DFT results

L12 TmIn3 | HSE06 hybrid DFT | atomic volume 24.2 A^3/atom; vs observed: volume 23.72 Å³/atom (diffraction)
CeCu2Si2 (space group I4/mmm) | B3LYP | cell length a 4.173 Å | unit-cell edge length c 10.049 Å; vs observed: a = 4.1, c = 9.924 Å (ThCr2Si2 type, powder, 300 K, X-ray diffraction)
perovskite TbScO3 | r2SCAN meta-GGA | cell length a 5.726 Å | cell parameter along the b axis 7.915 Å | unit-cell edge length c 5.434 Å; vs observed: a = 5.723 Å (Pbnm b, on the paper's own axes)
LuFe2O4 (space group R-3m) | vdW-DF2 (remark: in its own antiferromagnetic order) | net magnetization 0.00 μB/atom; vs observed: saturation moment per atom 0.4143 μB (charge-ordered layered rhombohedral-derived, magnetisation)
γ-Si3N4 | revPBE | longitudinal sound velocity 12.5 km/s | speed of sound (shear) 7.89 km/s | Debye temperature 1250 K; vs observed: longitudinal speed of sound 12.55 km/s (cubic spinel (gamma), ceramic, Brillouin scattering), transverse speed of sound 7.84 km/s (cubic spinel (gamma), ceramic, Brillouin scattering); Si3N4 (phase not stated): Debye temperature 1150 K
chalcopyrite CuGaS2 (space group I-42d) | B3LYP | heat of formation -0.75 eV/atom
pyrite-type OsSe2 | DFT (PBEsol) | heat of formation -0.24 eV/atom; vs observed: formation enthalpy -136 kJ/mol (powder, 298 K, torsion effusion decomposition pressures)
Td-WTe2 | PBE+D3 | heat of formation -0.08 eV/atom; vs observed: formation enthalpy -0.131 eV/atom (single crystal, 298.15 K, fluorine combustion calorimetry)
MnSiO3 clinopyroxene | r2SCAN+D3 (remark: D3 may have made this false; in its own antiferromagnetic order) | net magnetization 0.00 μB/atom
EuGa2Se4 (space group Fddd) | DFT (PBE) | atomic volume 27.0 A^3/atom; vs observed: volume 26.18 Å³/atom (diffraction)
rutile TiO2 (space group P42/mnm) | revPBE | electronic contribution to the dielectric constant 7.82; vs observed: electronic permittivity 7.33 (rutile, low temperature)
Na3Sn2ClF6 (space group R-3c), r2SCAN-optimized structure | QSGW with the vertex | calculated E_gap 6.49 eV; vs observed: band gap 3.88 eV (UV-vis-NIR diffuse reflectance)
α-Na2B4O7 (space group P-1) | revTPSS | atomic volume 11.7 A^3/atom; vs observed: volume 10.13 Å³/atom (diffraction)
Cs2AgF4 (space group Cmce) | optB88-vdW (remark: in its own antiferromagnetic order) | net magnetization 0.00 μB/atom; vs observed: saturation moment per atom 0.1286 μB (saturation magnetization)
delafossite PdCrO2 | LDA, Reuss's bound, as under hydrostatic pressure | K_0 167 GPa
fluorite EuF2 | DFT-LDA (remark: without LO-TO splitting) | highest phonon wavenumber at q = 0 (without LO–TO splitting) 299 cm^-1
1T-ZrS2 (space group P-3m1) | vdW-DF2 | calculated smallest valence-to-conduction band separation at the same k-point 1.51 eV
rock-salt KI | optB88-vdW | K_0 14 GPa; vs observed: bulk modulus 12.2 GPa (adiabatic)
BiTeI (space group P3m1) | PBE+D3 (remark: of the electrons alone, at long wavelengths) | refractive index n 3.59 | birefringence Δn 0.662
XA-type Fe2CoSi | r2SCANh | atomic volume 10.9 A^3/atom
Ba2CuTeO6 (space group C2/m) | HSE06 hybrid DFT | heat of formation -1.86 eV/atom
rock-salt TbN | MS2 | G (polycrystalline average) 127 GPa | isotropic modulus of elasticity E 307 GPa | isotropic Poisson ratio ν 0.206 | C11 350 GPa | C12 85.4 GPa | C13 85.4 GPa
spinel ZnCr2S4 (space group Fd-3m) | r2SCAN+D4 | atomic volume 17.6 A^3/atom; vs observed: volume 17.72 Å³/atom (diffraction)
Pr3Ga3Ge2O10S3 (space group P-62c) | HSE06+D3 (remark: 4f levels left out) | calculated E_gap 4.67 eV
Sr5Nb4O15 (space group P-3c1) | DFT (PBEsol) | cell length a 5.643 Å | unit-cell edge length c 22.817 Å; vs observed: a = 5.655 Å (powder X-ray diffraction)
Sr4V2O4(Se2O5)(SeO3)4 (space group Fdd2), on the r2SCAN structure | DD-RSH-CAM with spin-orbit coupling | calculated E_gap 5.95 eV; vs observed: band gap 2.66 eV (powder, UV-vis diffuse reflectance)
Er3Al5O12 garnet | rev-vdW-DF2 | heat of formation -3.50 eV/atom
rock-salt CaO (space group Fm-3m) | PBE+D3 (remark: of the electrons alone, at long wavelengths) | refractive index n 1.95 | birefringence Δn 0.000; vs observed: refractive index 1.838 (free lime in clinker)
Ti3GeC2 (space group P63/mmc) | r2SCAN+D4 | K_0 191 GPa; vs observed: bulk modulus 169 GPa (sound velocities)
K3Nb2AsSe11 (space group Cc) | PBE+D3 | heat of formation -0.71 eV/atom
filled skutterudite EuOs4Sb12 | r2SCAN meta-GGA | atomic volume 24.2 A^3/atom
hcp Tb | rVV10 | cell length a 3.624 Å | unit-cell edge length c 5.686 Å; vs observed: a = 3.606, c = 5.697 Å (α, 298 K)